formula & space group & system & measured & method & average volume per atom [Å³/atom] \\
\hline
tetragonal PbSb$_{4}$SnZn$_{2}$ & I$\bar{4}$ & P = 6 GPa & - & DFT-LDA & 28.5 \\
orthorhombic GeLa$_{2}$N$_{2}$Ru$_{4}$Si$_{3}$ & Amm2 & - & - & r2SCAN meta-GGA & 16.4 \\
Cu3PSe4 & P-43m & -0.5% biaxial strain in the (001) plane & unstrained Cu3PSe4 (Pmn21): volume = 20.39 Å³/atom (diffraction) & DFT (PBEsol) & 20.1 \\
tetragonal AuBaGe$_{2}$In & I$\bar{4}$m2 & - & - & DFT (PBEsol) & 23.6 \\
tetragonal AgPtSb$_{2}$Yb$_{2}$ & P$\bar{4}$m2 & - & - & DFT (PBEsol) & 23.9 \\
orthorhombic AuCu$_{2}$GeLa$_{4}$ & Pmm2 & - & - & DFT (PBEsol) & 25.0 \\
CaNiGe & P4/nmm & - & - & DFT (PBEsol) & 18.7 \\
hexagonal In$_{2}$Ni$_{3}$Sn & P6/mmm & - & - & r2SCAN meta-GGA & 17.0 \\
tetragonal AsSc$_{2}$ & P4/nmm & - & - & DFT (PBEsol) & 19.2 \\
monoclinic lanthanum disilicate & C2/m & - & La2Si2O7 (P-1): volume = 13.17 Å³/atom (diffraction) & r2SCAN meta-GGA & 14.7 \\
TlIn4Br5 & Immm & - & - & PET-MAD-S 1.6 (machine-learned potential) & 36.2 \\
ilmenite-type zinc metagermanate & R$\bar{3}$ & (0001) biaxial strain, ε = +2.4% & - & PET-OMat-S (machine-learned potential) & 10.7 \\